{"compound": "GaB5As6", "space_group": "Pmm2", "system": "neutral B vacancy (site 3 of 3), 24-atom cell, from the pure elements", "method": "PBEsol", "formation enthalpy [eV]": 1.96}
{"compound": "(001)-oriented Co2GeSi surface", "space_group": "P21", "system": "9.0 Å thick film", "method": "r2SCAN", "nearest-neighbor distance averaged over all atoms [Å]": 2.274, "film thickness (nucleus to nucleus) [Å]": 8.290, "shortest interatomic distance [Å]": 2.202}
{"compound": "HgZn3S2Se2", "space_group": "Amm2", "method": "PBEsol", "calculated band gap Eg [eV]": 0.71}
{"compound": "Cu2Sb-type Fe2As", "system": "V_As (q = 0), supercell of 24 atoms", "method": "PBE", "average outward breathing displacement of the defect's nearest neighbours [Å]": -0.293, "maximum host-atom displacement [Å]": 0.588}
{"compound": "SnPt2S6", "system": "Se substituting for S (next to 1 Pt and 2 Sn) in a sheet, 1 in 18", "method": "HSE03", "remark": "doubtful", "electron affinity χ [eV]": 4.44}
{"compound": "PdAl2", "space_group": "Fm-3m", "method": "PBE", "length of lattice vector a [Å]": 5.943, "theoretical density [g cm⁻³]": 5.074, "nearest-neighbor distance averaged over all atoms [Å]": 2.574, "shortest interatomic distance [Å]": 2.574}
{"compound": "HfZrS3Te", "space_group": "Cm", "method": "r²SCAN+D3(BJ)", "length of lattice vector a [Å]": 14.11, "cell length b [Å]": 3.717, "lattice constant c [Å]": 6.454, "theoretical density [g cm⁻³]": 5.433, "nearest-neighbor distance averaged over all atoms [Å]": 2.598, "lattice angle β of the conventional cell [deg]": 117.0}
{"compound": "BaPtSb", "space_group": "P-6m2", "method": "PBEsol", "remark": "doubtful", "average electron speed at the Fermi level [10⁵ m/s]": 4.398}
{"compound": "(001)-oriented SnZnSi2O6 surface", "space_group": "C2/c", "system": "7.7 Å thick film", "method": "PET-OMAD-S (machine-learned potential)", "surface formation energy [J/m2]": 0.78}
{"compound": "EuMnO2", "space_group": "R-3m", "method": "PBE", "remark": "not the ground state", "volume [Å³/atom]": 13.6}
{"compound": "ZrTi5N6", "space_group": "C2/m", "system": "V_N (q = 0) (next to 5 Ti and 1 Zr), supercell of 36 atoms", "method": "PBEsol", "electronic DOS in a window of about ±0.4 eV centered on the Fermi energy [states/eV per atom]": 0.401}
{"compound": "PtNi2", "space_group": "Immm", "method": "PBEsol", "volume [Å³/atom]": 12.1}
{"compound": "lanarkite (Pb2SO5)", "method": "PBEsol", "conduction-band effective mass [mₑ]": 0.58}
{"compound": "Sc4Al3N7", "space_group": "Immm", "system": "C substituting for N (next to 6 Al), 7.14% C", "method": "PBE", "remark": "doubtful", "total magnetic moment per cell [μB]": 0.146, "maximum spin magnetic moment on a single atom [μB]": 0.079}
{"compound": "Na2Te", "space_group": "Fm-3m", "system": "(111) surface, 8.2 Å film", "method": "LDA", "electron affinity χ [eV]": 2.18}
{"compound": "(010)-oriented CsGaSe3 surface", "space_group": "P21/c", "system": "19.2 Å thick film", "experimental value": "bulk CsGaSe3 (monoclinic, one-dimensional chains with diselenide units, P21/c): band gap = 2.17 eV (powder, UV/vis diffuse reflectance)", "method": "vdW-DF-cx", "calculated minimum direct band gap [eV]": 1.944}
{"compound": "TiAs", "space_group": "P63/mmc", "system": "V_As (q = 0) (site 2 of 2), supercell of 32 atoms", "method": "PBEsol", "average outward breathing displacement of the defect's nearest neighbours [Å]": 0.103, "maximum host-atom displacement [Å]": 0.117}
{"compound": "(010)-oriented WMo surface", "space_group": "Cmme", "system": "6.7 Å thick film", "method": "PET-OMat-S (machine-learned potential)", "surface formation energy [J/m2]": 3.02}
{"compound": "HfSnPtSe6", "space_group": "P3m1", "method": "HSE06", "calculated max. energy gap near EF [eV]": 0.599, "calculated gap between the highest occupied and lowest unoccupied levels [eV]": 0.599}
{"compound": "ZrSiO4", "space_group": "I41/amd", "experimental value": "formation enthalpy = -2035.5 kJ/mol (zircon, 298 K, drop solution calorimetry)", "method": "PBE", "formation energy from the elements [eV atom⁻¹]": -3.15}
{"compound": "Al6SiGe", "space_group": "P-6m2", "method": "PBE", "theoretical density [g cm⁻³]": 3.268, "nearest-neighbor distance averaged over all atoms [Å]": 2.831, "length of lattice vector a [Å]": 5.693, "lattice constant c [Å]": 4.754, "mean separation ⟨d⟩ between germanium and its 12 closest neighbors [Å]": 2.870, "mean separation ⟨d⟩ between silicon and its 12 closest neighbors [Å]": 2.863}
{"compound": "Mo2S2SeTe", "space_group": "Pm", "system": "ultrathin sheet, 1 layer thick", "method": "HSE06@PBE", "remark": "doubtful", "electron affinity χ [eV]": 3.06}
{"compound": "Ta2CN", "space_group": "Pmma", "method": "LDA", "electronic DOS in a window of about ±0.4 eV centered on the Fermi energy [states/eV per atom]": 0.425}
{"compound": "CsICl2", "space_group": "R-3m", "system": "Te_I, sublattice concentration 1/8", "method": "MS2", "remark": "doubtful: it includes the strain energy of another functional's geometry", "substitution energy E_sub [eV]": 1.16}
{"compound": "(11-20)-oriented GaAlNP surface", "space_group": "R3m", "system": "5.3 Å thick film", "method": "PBE+D3(BJ)", "ionization energy [eV]": 5.15}
{"compound": "Ba2FeNbO6", "space_group": "P4/mmm", "system": "Ca substituting for Ba, 1 in 6", "method": "PBEsol", "remark": "not the ground state", "electronic DOS in a window of about ±0.4 eV centered on the Fermi energy [states/eV per atom]": 0.235, "near-EF spin polarization [%]": -36.99, "total magnetic moment per cell [μB]": 11.44, "maximum spin magnetic moment on a single atom [μB]": 3.062}
{"compound": "Pt3Au", "space_group": "Pm-3m", "method": "PBEsol", "electronic DOS in a window of about ±0.4 eV centered on the Fermi energy [states/eV per atom]": 1.072, "ħω_p (directional average) [eV]": 6.911, "direction-averaged ρλ [10⁻¹⁶ Ω m²]": 6.212}
{"compound": "(110)-oriented HfZrNbN3 surface", "space_group": "I4mm", "system": "4.5 Å thick film", "method": "PBEsol", "vacuum work function [eV]": 2.94}
{"compound": "LiMnNbO4", "space_group": "P4322", "system": "Li_Mn (q = 0), supercell of 28 atoms", "method": "r2SCAN", "total magnetic moment per cell [μB]": 14, "maximum spin magnetic moment on a single atom [μB]": 4.464}
{"compound": "(100)-oriented WMoSi4 surface", "space_group": "Cmmm", "system": "6.7 Å thick film", "method": "PBEsol", "remark": "doubtful: it includes the strain energy of another functional's geometry", "surface formation energy [J/m2]": 2.48}
{"compound": "SnSSe", "space_group": "P21/m", "system": "ultrathin sheet, 2L", "method": "LDA", "calculated minimum direct band gap [eV]": 0.820}
{"compound": "(001)-oriented KSbSe2 surface", "space_group": "P2/c", "system": "6.3 Å thick film", "method": "rev-vdW-DF2", "calculated minimum direct band gap [eV]": 1.036}